formula; space group; system; observed; theory; remark; result
NbTa₂Sr₄LiO₁₂; #139; -; -; DFT-LDA; doubtful: it includes the strain energy of another functional's geometry; formation energy per atom -3.24 eV atom⁻¹
FeIr3; Pm-3m; In substituting for Fe, 1 in 8; -; r2SCAN meta-GGA; -; spin polarization near E_F 19.27 %
Sc4HfPd5; P4/mmm; (101) surface, 12.8 Å film; -; r2SCAN meta-GGA; -; DOS near E_F (about ±0.2 eV) 0.670 states/eV per atom
Pb₃Ba; -; thin (0001)-oriented layer, approx. thickness 14 Å, Sn instead of the outermost Pb; -; HISS; -; electron work function 3.36 eV
D022 Ni₃W (100) surface; -; film thickness 3.5 Å; -; mBEEF; doubtful: it includes the strain energy of another functional's geometry; surface energy σ 2.77 J/m²
Al₁₁Hf₅; #99; neutral vacant Al site (site 4 of 7), 32-atom simulation cell, Hf-rich chemical potentials; -; HSE06 hybrid DFT; doubtful: it includes the strain energy of another functional's geometry; formation enthalpy 1.25 eV
HfSn2Se6; P-31m; sheet, 3 layers; -; DFT-LDA; -; valence band maximum below the vacuum level 6.19 eV
Ga₂YSb; #123; Al dopant on a Sb site, 1/8 substitution; -; r²SCAN+SOC; -; DOS near E_F (about ±0.4 eV) 0.368 states/eV per atom
MoTiC; #160; -; -; DFT (PBEsol); without LO-TO splitting; highest-frequency Γ mode without LO–TO splitting 693 cm^-1
imiterite HgAg₂S₂ (010) surface; -; film thickness 15.7 Å; -; mTASK; -; calculated direct band gap 1.620 eV
Au₂Y₅Sb; #140; -; -; r²SCAN+D3(BJ); -; DOS near E_F (about ±0.4 eV) 0.766 states/eV per atom
NiCo₃Se₄S₄; #12; -; -; HSE06 hybrid DFT; -; calculated electronic band gap 0.00 eV
B20 nickel monosilicide; -; -; NiSi (Pnma): volume 12.10 Å³/atom (diffraction); PET-OMat-S (machine-learned potential); -; mean atomic volume 11.4 Å3/atom
Sn₂Sc₆N (111) surface; #225; film thickness 20.5 Å; -; vdW-DF3-opt2; -; DOS near E_F (about ±0.2 eV) 1.195 states/eV per atom
Cs4RhO4; C2/m; -; -; AM05; -; calculated electronic band gap 0.33 eV
ringwoodite (dimagnesium silicate); -; Ta dopant on a Mg site, 1/8 substitution; -; DFT (PBEsol); doubtful: two programs disagree under PBEsol; maximum local spin moment 0.662 μB
Sn₃Si₃CGe₅; #8; neutral Sn antisite on the Si site (site 1 of 3), 36-atom supercell, referenced to the pure elements; -; DFT (PBEsol); -; formation enthalpy 0.42 eV
RbCrF6; R-3; (11-20) surface, 3.8 Å film; -; rMS-RPBEl; -; CBM depth below vacuum 6.92 eV
CoRh₂Cr; #139; -; -; HSE12s; -; "DOS near E_F (about ±0.2 eV) 0.509 states/eV per atom; spin polarization near E_F 28.20 %; maximum local spin moment 3.502 μB"
GaZr₅HfSb₂; #38; -; -; PET-MAD-S 1.6 (machine-learned potential); -; mean atomic volume 22.0 Å3/atom
Pb₃La₅S; #193; neutral vacant Pb site, 36-atom supercell, referenced to the pure elements; -; HSE06 hybrid DFT; doubtful: it includes the strain energy of another functional's geometry; formation enthalpy 3.30 eV
InTi₃O; #63; neutral vacant O site, calculated in a cell of 30 atoms; -; DFT (PBEsol); -; DOS near E_F (about ±0.4 eV) 0.785 states/eV per atom
ScSrSb; #129; Hf dopant on a Sc site, 1/8 substitution; -; HSE06 hybrid DFT; -; energy of substitution 0.86 eV
Ni₉PtCo₂; #123; Cu dopant on a Ni site (site 1 of 4), with 5.56% copper; -; rMS-RPBEl; -; "DOS near E_F (about ±0.4 eV) 1.074 states/eV per atom; spin polarization near E_F -66.03 %; M_tot per cell 19.94 μB; maximum local spin moment 1.926 μB"
Pt₂CoW; #139; -; -; r2SCAN meta-GGA; -; "a-axis length 3.801 angstrom; c lattice constant 7.859 angstrom; D_calc 18.51 g/cc; average distance from each atom to its closest neighbor 2.688 angstrom; minimum distance between any two atoms 2.688 angstrom"
Cu₂Sr₃O₇; #139; Ba dopant on a Sr site (9-fold site), 1/12 substitution; -; r2SCAN meta-GGA; -; energy of substitution 0.47 eV
Mg₃Se₂Te; #9; Sb dopant on a Se site (site 1 of 2), 1/16 substitution; -; DFT (PBEsol); -; "M_tot per cell 1 μB; maximum local spin moment 0.300 μB"
Au₄Ni₃; #139; neutral H interstitial, 35-atom simulation cell, Ni-rich chemical potentials; -; r²SCAN+rVV10; doubtful: it includes the strain energy of another functional's geometry; formation enthalpy -0.03 eV
VSrP₂O₈; #12; N dopant on an O site (site 2 of 3), 1/24 substitution; -; HSE06 hybrid DFT; doubtful; calculated largest energy gap near the Fermi level 1.491 eV
orthorhombic triiron boride; -; -; -; r2SCAN meta-GGA; -; formation energy per atom -0.16 eV atom⁻¹
ordered In₀.₇₅Ga₀.₂₅Se; #2; Si dopant on an In site (site 3 of 3), 1/12 substitution; -; HSE06+D3(BJ); -; "calculated largest energy gap near the Fermi level 0.679 eV; calculated ε(lowest unoccupied) − ε(highest occupied) 0.000 eV"
Ga₂PtMg₆; #189; -; -; HSE06 hybrid DFT; doubtful; DOS near E_F (about ±0.2 eV) 0.295 states/eV per atom